DFT results

| formula | space group | system | expt. | method | volume [Å³ per atom] |
|---|---|---|---|---|---|
| ZnO | - | [11-20] axis strained uniaxially by -0.5% | unstrained ZnO (P63mc): volume 11.90 Å³/atom (298 K, diffraction) | Tersoff (force field) | 12 |
| Se2MoO9 | P-3m1 | - | - | PET-OMat-S (machine-learned potential) | 13 |
| Hf2TiSiO8 | I-4m2 | [110] axis strained uniaxially by -2.4% | - | AM05 | 11 |
| CsGeClI2 | Pmm2 | - | - | PET-MAD-S 1.6 (machine-learned potential) | 41 |
| RbNiI3 | P63/mmc | - | - | SevenNet-l3i5 (machine-learned potential) | 37 |
| Na2In2GeS6 | Cc | [001] axis strained uniaxially by -0.8% | unstrained Na2In2GeS6 (Cc): volume 25.07 Å³/atom (293 K, diffraction) | PET-MAD-S 1.6 (machine-learned potential) | 26 |
| Y2Sc3N5 | I4/mmm | - | - | PBE | 13 |
| VTe4 | C2/c | - | - | rev-vdW-DF2 | 28 |
| CoNiAl2 | P4/mmm | (100)-plane biaxial strain: +2.4% | - | EAM (force field) | 12 |
| HfZr2TiN4 | P2/m | - | - | PBEsol | 11 |
| Y2PBrCl2 | Pmmm | - | - | PET-MAD-S 1.6 (machine-learned potential) | 28 |
| Ag2CuSn | P3m1 | pressure: 5 GPa | - | PBEsol | 17 |
| SnGe3Si2N8 | Imm2 | (001)-plane biaxial strain: +2% | - | PET-OMat-S (machine-learned potential) | 10 |
| Eu5Nb4O15 | P-3m1 | - | - | PBE+U | 14 |
| AlInN2 | P-4m2 | - | - | PBE | 13 |
| Ru4PdNi3Si4 | Pm | [010] axis strained uniaxially by +1% | - | r²SCAN | 12 |
| Ta2InSnS4 | P-6m2 | - | - | PET-MAD-S 1.6 (machine-learned potential) | 21 |
| VMoSSeTe2 | P3m1 | at 1.5 GPa | - | PBE+D3(BJ) | 20 |
| η-AuSn4 | Ccce | - | AuSn4 (Aea2): volume 24.84 Å³/atom (diffraction) | SevenNet-0 (machine-learned potential) | 26 |
| high quartz (SiO2) | - | [0001] axis strained uniaxially by -1.5% | unstrained SiO2 (P6222): volume 13.23 Å³/atom (diffraction) | BKS (force field) | 14 |
| Sr2ZrTiO6 | I4/m | [110] axis strained uniaxially by -1.5% | - | PET-MAD-S 1.6+D3(BJ) (machine-learned potential) | 13 |
| rock-salt ScN | Fm-3m | - | volume 10.94 Å³/atom (diffraction) | PBE | 11 |
| InGaSe2 | P3m1 | [11-20] axis strained uniaxially by +1.5% | - | PBEsol+D3(BJ) | 25 |
| L10 FePd | - | - | - | PBEsol | 13 |